First-principles data

* tungsten oxide (W2O5) (No. 15), under biaxial strain of -1% in the (001) plane: AM05 volume 11.6 Å³/atom
* intermetallic HfMn2Zn3 (No. 123): MACE-MPA-0 (machine-learned potential) volume 15.3 Å³/atom
* Cd2 K2 S1 Se1 Te1 (No. 8), under biaxial strain of -0.75% in the (001) plane: HSE06 hybrid DFT volume 32.0 Å³/atom
* CuAu-ordered CuGaS2 (No. 115): PET-OMat-S (machine-learned potential) volume 19.1 Å³/atom; vs measured: CuGaS2 (I-42d): volume 18.72 Å³/atom (diffraction)
* intermetallic Ag5Al4 (No. 2), uniaxial strain ∥ [001]: -1.5%: EAM (force field) volume 16.8 Å³/atom
* potassium thallium indium chloride (K4TlInCl6) (No. 12), under biaxial strain of +1% in the (010) plane: DFT (PBEsol) volume 31.1 Å³/atom
* zirconium boride (ZrB12) (No. 225), under biaxial strain of -1% in the (001) plane: OFR2 volume 7.7 Å³/atom; vs measured: unstrained ZrB12 (Fm-3m): volume 7.81 Å³/atom (140 K, diffraction)
* BaNiC2O6 (R-3m): DFT (PBEsol) (remark: not the ground state) volume 11.8 Å³/atom
* K2TaBr6 (Fm-3m), -0.75% biaxial strain in the (001) plane: r2SCAN meta-GGA volume 31.7 Å³/atom
* strontium rhodium tin arsenide (SrRh6Sn3As) (No. 187): r2SCAN meta-GGA volume 17.8 Å³/atom
* intermetallic Pt3Ni4 (No. 71), moments aligned ferromagnetically: DFT (PBEsol) volume 12.5 Å³/atom
* lead tin selenide (Pb5SnSe6) (No. 12): GFN1-xTB (tight binding) volume 25.3 Å³/atom
* ordered Hf0.25Ti0.75Se2 (No. 12), under an applied pressure of 1 GPa: GFN1-xTB (tight binding) (remark: doubtful: it relaxed to a cell whose proportions differ from the given one's by over 8%) volume 20.1 Å³/atom
* RhCoInAl (F-43m): r2SCAN meta-GGA (remark: doubtful: the cells may be in different spin or electronic states, so their differences needn't come from the stated change) volume 14.1 Å³/atom
* intermetallic MoPt3Co2 (No. 187): EAM (force field) volume 13.6 Å³/atom
* Co3Zn2Si (P-3m1): DFT (PBEsol) volume 10.9 Å³/atom
* barium scandium oxide (Ba3ScO) (No. 221): r2SCAN meta-GGA volume 35.0 Å³/atom
* cobalt platinum nickel silicide (CoPtNi2Si4) (No. 107), under biaxial strain of +1.2% in the (001) plane: MACE-MPA-0 (machine-learned potential) volume 12.5 Å³/atom
* hafnium gallium carbide (Hf2GaC) (No. 160), under an applied pressure of 6 GPa: r2SCAN meta-GGA volume 15.7 Å³/atom
* intermetallic Pd3Cu3Ga2 (No. 47): PET-OMat-S (machine-learned potential) volume 13.9 Å³/atom
* C18H8O4 (No. 14): HSE06+D3 volume 10.3 Å³/atom
* ordered La4WTe2Se0.5S0.5 (No. 12): DFT (PBEsol) volume 30.1 Å³/atom
* Ag2Rh5 (I4/mmm): DFT (PBEsol) volume 14.4 Å³/atom
* ordered Cu2HgSi0.5Ge0.5S2Se2 (No. 1), under an applied pressure of 8 GPa: HSE06 hybrid DFT volume 19.4 Å³/atom
* lutetium cobalt copper carbide (LuCo3CuC) (No. 191): DFT (PBEsol) volume 11.5 Å³/atom
* gadolinium oxide (Gd2O3) (No. 194): MACE-MPA-0+D3(BJ) (machine-learned potential) volume 15.9 Å³/atom; vs measured: Gd2O3 (Ia-3): volume 15.70 Å³/atom (diffraction)
* FeB-type MnB (Pnma): DFT (PBEsol) volume 8.1 Å³/atom; vs measured: volume 8.58 Å³/atom (diffraction)
* intermetallic La2Zn5Al3 (No. 115): HISS+SOC volume 20.2 Å³/atom
* ordered Ga0.4Al0.6P (No. 8), uniaxial strain ∥ [100]: -1.5%: DFT (PBEsol) volume 20.2 Å³/atom
* platinum niobium sulfide (PtNb2S6) (No. 12), under biaxial strain of -2.4% in the (001) plane: r²SCAN+D3(BJ) volume 18.4 Å³/atom
* ordered CdSe0.6Te0.4 (No. 166): MACE-MPA-0 (machine-learned potential) volume 25.7 Å³/atom
* zirconium niobium iron arsenide (Zr2Nb4FeAs2) (No. 38): SevenNet-0 (machine-learned potential) volume 17.7 Å³/atom